Computed values

When C₂N₂NbTi₃ (space group R3̄m) (at 12 gigapascals) is calculated with GFN1-xTB (tight binding), the volume is 8.7 Å³ per atom.

We ran r2SCAN on Al₆FeZn₂ (space group P6̄2m) and found that its calculated band gap is 0.00 eV.

When VSiP (space group P4/nmm) is calculated with LDA, the volume is 12.8 Å³ per atom.

We ran DD-r2SCANH on OSe₃Te (space group P1) (biaxially strained by +1.5% in the (001) plane) and found that its calculated band gap is 1.72 eV.

When LaOS (space group Cmce) (biaxially strained by -3.6% in the (010) plane) is calculated with PBEsol+D3(BJ), the energy relative to the unstrained cell is 28.03 meV/atom and the mean in-plane stress, positive in tension is -7.011 GPa.

We ran r2SCAN on AlCrLa₂O₆ (space group P4/mmm) (at the lattice parameters of Ac₂CrAlO₆) and found that its magnetic moment is 0.30 μB per atom.

We ran HSE06 on B-Ta2O5 (space group C2/c) (-4.5% uniaxial strain along [100]) and found that its calculated smallest direct gap is 5.077 eV, its energy relative to the unstrained cell is 22.72 meV/atom and its uniaxial stress, positive in tension is -13.16 GPa. Experiment gives unstrained Ta2O5 (Amm2) a band gap of 4.0 eV (powder, diffuse reflectance).

When CuMgS₂ (space group P3m1) is calculated with PET-MAD-S 1.6 (machine-learned potential), the volume is 20.0 Å³ per atom.